Simulation summary

formula; space group; system; functional; remark; result; lab value
VCrNiAl7; I4/mmm; -; DFT (r2SCAN); -; "largest local moment 2.70 μ_B; saturation magnetization 0.00 T; magnitude of the spin polarization at the Fermi level 0.0 %; FM stabilisation energy against the most favourable competing order -4 meV per magnetic atom"; -
manganese(II) orthosilicate (Mn2SiO4); Fd-3m, No. 227; -; DFT (r2SCAN); -; "largest local moment 4.15 μ_B; saturation magnetization 0.00 T; FM stabilisation energy against the most favourable competing order -109 meV per magnetic atom"; Mn2SiO4 (tephroite, Pnma): ordered moment 2.56 μB (single crystal, for Mn, 20 K, M1 site, antiferromagnetic component, in applied magnetic field, polarized neutron diffraction)
CoIrS3; Pna21, No. 33; -; r2SCAN+rVV10; -; atomic volume 15 A^3/atom; -
ZrMnGe; Pnma, No. 62; -; DFT (r2SCAN); -; atomic volume 17 A^3/atom; -
Ba3FeAuO4; I4/mcm; -; DFT (r2SCAN); -; "crystal density 6.75 g/cm3; decomposition energy (negative if stable) 284 meV atom⁻¹; energy of cohesion 4.80 eV atom⁻¹"; -
LiV2Cl6; Pnn2, No. 34; -; DFT (r2SCAN); -; total magnetic moment per atom 0.6 μB per atom; -
BiAsTe3; R3m; -; hybrid DFT (HSE06); -; calculated min. direct gap 0.83 eV; -
strontium digallide (SrGa2); P6/mmm, No. 191; -; DFT (r2SCAN); -; bulk elastic modulus 48 GPa; -
BaSrO2; P4/mmm; start: r²SCAN; GW (G0W0 from r2SCAN); -; calculated band gap 3.8 eV; -
Ba2YbSbO6; Fm-3m, No. 225; -; DFT (PBEsol); -; PBEsol band gap excluding f states (at the Hubbard-I valence) 3.6 eV; -
chromium sesquisulfide (Cr2S3); R-3c, No. 167; -; DFT (r2SCAN); -; "largest local moment 2.79 μ_B; saturation magnetization 0.82 T; FM stabilisation energy against the most favourable competing order 24 meV per magnetic atom"; Cr2S3 (β, R-3): ordered moment 1.36 μB (for Cr, 4.2 K, Cr II site)
L21 Rh2MnGe; -; -; DFT (r2SCAN); -; "crystal density 10.07 g/cm3; energy of cohesion 5.08 eV atom⁻¹; density of states at the Fermi energy 0.28 per eV per atom"; -
spinel Lu2CdSe4; -; -; HSE06+D3; -; total magnetic moment per atom 0.0 μB per atom; -
VSeCl; P-3m1; -; r2SCAN+rVV10; the magnetic order is undecided; total magnetic moment per atom 0.0 μB per atom; -
VOF3; Imm2; -; r2SCAN+D4; -; atomic volume 13 A^3/atom; VOF3 (P21/c): volume 13.02 Å³/atom (183 K, diffraction)
LuAP (LuAlO3); Ia-3, No. 206; -; hybrid DFT (HSE06); -; "calculated min. direct gap 6.38 eV; crystal density 7.36 g/cm3; decomposition energy (negative if stable) 43 meV atom⁻¹"; LuAlO3 (perovskite, Pnma): density 8.34 g/cm³ (single crystal)